Computed values

We ran GGA-PBEsol on PdCo4Ni (P3m1) and found that its average volume per atom is 11 Å^3/atom.

We ran SevenNet-l3i5 (machine-learned potential) on Cr2Ni3 (I4/mmm) (remark: without LO-TO splitting) and found that its highest optical phonon frequency at Γ is 314 cm^-1.

We ran MACE-MPA-0 (machine-learned potential) on SnNi14Mn (P4/mmm) and found that its bulk modulus K is 188 GPa.

When AlGa5P2Sb4 (C2) is calculated with PET-MAD-S 1.6 (machine-learned potential), the θ_D from the mean sound velocity is 299.1 K.

We ran r²SCAN on Zn3Cu2Ni3 (Immm) ((001) in-plane biaxial strain of -3%) and found that its calculated band gap E_g is 0.0 eV.

We ran r²SCAN on MoBaSe3 (P6_3/mmc) (under 2 GPa pressure) and found that its total magnetic moment per atom is 0.3 μB/atom.

When Al2NiAg (Pmma) is calculated with r²SCAN, the formation energy per atom is -0.3 eV per atom.

We ran HSE06+D3 on PN2Cl5 (P1) (under 1.5 GPa pressure) and found that its average volume per atom is 24 Å^3/atom.

When orthorhombic WB is calculated with LDA, the calculated band gap E_g is 0.0 eV. As measured, it has a band gap of 0 eV (a metal, no gap).

When Ti6Ga2C (Fm-3m) is calculated with r²SCAN (remark: doubtful), the average volume per atom is 15 Å^3/atom.

We ran HSE on V7Ta (I4/mmm) (under 4 GPa pressure) and found that its calculated band gap E_g is 0.0 eV.

We ran r²SCAN on TiPdSi2 (P4/mmm) (+2% biaxial strain in the (001) plane) and found that its strain perpendicular to the (001) plane is -2.209 %.

We ran rev-vdW-DF2 on GeSe (I4/mmm) and found that its calculated band gap E_g is 0.0 eV. Experiment gives GeSe (orthorhombic, Pnma) a band gap of 1.16 eV.

When BiMgKBr6 (P312) (under 3 GPa pressure) is calculated with BLYP, the calculated smallest direct gap is 3.420 eV.

We ran r2SCAN+D4 on C3H12GaN (R3m) and found that its average volume per atom is 9 Å^3/atom. In experiments on it, the volume is 9.78 Å³/atom (150 K, diffraction).

We ran GGA-PBEsol on Eu2SiN2O2 (P-3m1) and found that its average volume per atom is 16 Å^3/atom.

When CoHfGe (Pnma) (+1.5% strain applied along the [010] axis) is calculated with vdW-DF, the N(E) within ~0.4 eV of E_F is 0.708 states/eV per atom.

When Ru4RhNi (P3m1) (at 5 GPa) is calculated with GGA-PBEsol, the N(E) within ~0.2 eV of E_F is 0.998 states/eV per atom.

We ran MGGAC on Pb2GeCl6 (R-3m) and found that its m_e* is 0.81 m0.

We ran HSE06+D3(BJ) on VBiSe4 (C2/m) (using the BiTaSe4 cell parameters) and found that its largest local magnetic moment (spin contribution) is 1.708 μB.

We ran WC on Al2Ga4As3P3 (P3m1) and found that its calculated smallest direct gap is 1.051 eV.

We ran LDA on CdCuMn2 (F-43m) (using the Mn2CuIn cell parameters) and found that its N(E) within ~0.2 eV of E_F is 0.956 states/eV per atom, its average band velocity magnitude at E_F is 2.509 10⁵ m/s, its DOS spin polarization near E_F is 0.98 % and its largest local magnetic moment (spin contribution) is 3.101 μB.

When NbVBr6 (P-31m) (on the lattice of NbVI6) is calculated with LDA, the total magnetic moment per atom is 0.4 μB/atom.

We ran r²SCAN on Ru2LaSi (Cmcm) and found that its average volume per atom is 19 Å^3/atom.